Computed values

compound & symmetry & system & theory & remark & result & expt. \\
\hline
diamond cubic Si & Fd-3m & - & PET-OMAD-S (machine-learned potential) & - & bulk elastic modulus 88 GPa & bulk modulus = 98.8 GPa (diamond) \\
TaSiCSn & Pmm2 & at 2.5 GPa & PBEsol & - & electronic density of states near the Fermi level (within about 0.2 eV) 0.536 states/eV per atom; mean magnitude of the group velocity on the Fermi surface 3.900 10⁵ m/s & - \\
Cr2Cs4O5 & C2/c, No. 15 & - & PBE+U & - & maximum local spin moment 2.810 μ_B & - \\
B1 BaO & - & - & PET-OMat-S+D3(BJ) (machine-learned potential) & without LO-TO splitting & highest optical phonon frequency at Γ 106 cm^-1 & highest zone-centre phonon = 146 cm⁻¹ (infrared TO mode) \\
CdMgSSe & P3m1, No. 156 & -0.8% biaxial strain parallel to (10-10) & SevenNet-l3i5 (machine-learned potential) & - & strain-induced change in total energy 0.737 meV/atom; ⟨σ_∥⟩ (tension positive) -0.558 GPa & - \\
zinc-blende CdO & - & - & LDA & - & volume per atom 15.8 Å³/atom & CdO (Fm-3m): volume = 12.94 Å³/atom (diffraction) \\
GeSi3 & P3m1 & at 1 GPa & PBEsol & - & frequency of the lowest Γ-point optical mode (negative values denote imaginary frequencies) 77.29 cm^-1 & - \\
zinc-blende AlP & - & (110) biaxial strain, ε_∥ = -3%, ε_⊥ = 0 & GW (G0W0 from PBE) & - & calculated direct band gap 4.282 eV & unstrained AlP (F-43m): smallest direct gap = 3.62 eV (experimental value from Madelung's handbook) \\
Pb2KBr5 & I4/mcm, No. 140 & - & PET-OMat-S (machine-learned potential) & - & shear modulus (VRH average) 7.33 GPa; Hill Young's modulus E_H 18.60 GPa; C11 28.06 GPa; C12 15.83 GPa; C13 6.10 GPa; C33 16.65 GPa & - \\
AlZnScO4 & R3m, No. 160 & - & LDA & - & electron band mass 0.42 m0 & - \\
CdHgSTe & P4/mmm & at 1.5 GPa & r2SCAN & - & volume per atom 24.1 Å³/atom & - \\
PtWTe4 & - & sheet & PBE & - & electronic density of states near the Fermi level (within about 0.2 eV) 0.778 states/eV per atom & - \\
Sn2CdPb3S6 & Cmmm, No. 65 & -1.5% biaxial strain parallel to (100) & r2SCAN & doubtful: the average over energy may be far from the value at the Fermi level itself, and can even change the other way & electronic density of states near the Fermi level (within about 0.4 eV) 0.029 states/eV per atom & - \\
MoTiN2 & P-6m2, No. 187 & - & PET-MAD-S 1.6 (machine-learned potential) & - & frequency of the lowest Γ-point optical mode (negative values denote imaginary frequencies) 191.9 cm^-1 & - \\
SnSi2 & Fm-3m, No. 225 & - & MS2 & - & electronic density of states near the Fermi level (within about 0.2 eV) 0.562 states/eV per atom; mean magnitude of the group velocity on the Fermi surface 11.59 10⁵ m/s & - \\
hexagonal GaN & - & uniaxial [0001] strain of -1% & PBEsol & - & frequency of the lowest Γ-point optical mode (negative values denote imaginary frequencies) 138.4 cm^-1; ⟨ε_∞⟩ 5.792; long-wavelength refractive index n_∞ averaged over polarisation directions 2.407 & unstrained GaN (wurtzite, P63mc): electronic permittivity = 5.4, refractive index = 2.3 (at 1550 nm) \\